DFT results

## ordered Rb$_{0.5}$K$_{0.5}$SbS$_{2}$ (C2), (100) slab, 7.6 Å film
HISS results
calculated E$_{g}$: 2.93 eV

## Ag$_{7}$Al (100) surface (I4/mmm, No. 139), 4.0 Å thick
DFT-PBEsol results
E$_{surf}$: 1.16 J/m2

## MgYSn$_{2}$ (P4/mmm, No. 123), neutral $\mathrm{Sn_{Y}}$ defect, 32-atom supercell
DFT-r2SCAN results
near-Fermi-level density of states (DOS, window half-width ≈ 0.4 eV): 0.438 states/eV per atom

## Ta$_{4}$AuSiC$_{2}$ (P$\bar{6}$m2, No. 187)
vdW-DF-cx results
near-Fermi-level density of states (DOS, window half-width ≈ 0.4 eV): 0.425 states/eV per atom

## Al$_{3}$C (R$\bar{3}$m, No. 166), $\mathrm{Ge_{Al}}$ defect (12-fold site), on 1 of 21 sublattice sites
DFT-r2SCAN results
substitutional energy: 0.00 eV

## RbKCd$_{2}$As$_{2}$ (P4mm, No. 99), $\mathrm{Sr_{Rb}}$ defect, on 1 of 4 sublattice sites
DFT-PBEsol results
calculated energy gap between occupied and unoccupied states: 0.000 eV

## Mg2SiO4 (P-3m1), Fe substituting for Si, 1 in 6
DFT-HSE06 results
remark: doubtful
calculated maximum bandgap in the neighbourhood of the Fermi energy: 2.294 eV
lab value: undoped Mg2SiO4 (Pnma): optical gap 8.4 eV (optical absorption and reflectivity)

## Mg$_{6}$STe$_{3}$Se$_{2}$ (C2/m, No. 12)
N12 results
polycrystalline shear wave velocity: 2.906 km s⁻¹
Debye temperature (elastic): 340.6 K